Calculated properties

orthorhombic B$_{3}$CNb$_{2}$Zr$_{2}$ (space group Cmmm)
functional: HSE
computed band gap: 0.00 eV

Ba2ScSnO6 (space group Fm-3m)
functional: LDA
computed band gap: 0.00 eV

YHfNbO6 (yttrium hafnium niobium oxide) (space group P-31c), on the lattice of LaHfNbO6
functional: GGA-PBEsol
computed band gap: 3.54 eV

rhombohedral NaO$_{3}$Os (space group R$\bar{3}$c)
functional: GGA-PBEsol
computed band gap: 0.00 eV
lab value: NaO3Os (Pnma): band gap 0.1 eV (extrapolated to 0 K, by optical conductivity)

monoclinic Br$_{2}$O$_{2}$Sr$_{2}$Zn (space group C2/m)
functional: GGA-PBEsol
computed band gap: 3.63 eV

hexagonal GeRuTa (space group P$\bar{6}$m2)
functional: HSE
computed band gap: 0.00 eV

Ni3Sn-type LaAl3 (space group P63/mmc)
functional: GGA-PBEsol
computed band gap: 0.00 eV

LaCuAl2Ga (space group I4mm), +1.5% biaxial strain in the (001) plane
functional: HSE
computed band gap: 0.00 eV

stannite-type Ag$_{2}$S$_{4}$SnZn
functional: HSE
computed band gap: 1.40 eV

Cd2Si2AsN3 (space group C2)
functional: HSE
computed band gap: 1.05 eV

Na2Li2Ca4SbAsP2 (space group Pm)
functional: r²SCAN
computed band gap: 1.73 eV

rhombohedral KLiNaP (space group R3m)
functional: r²SCAN
computed band gap: 0.50 eV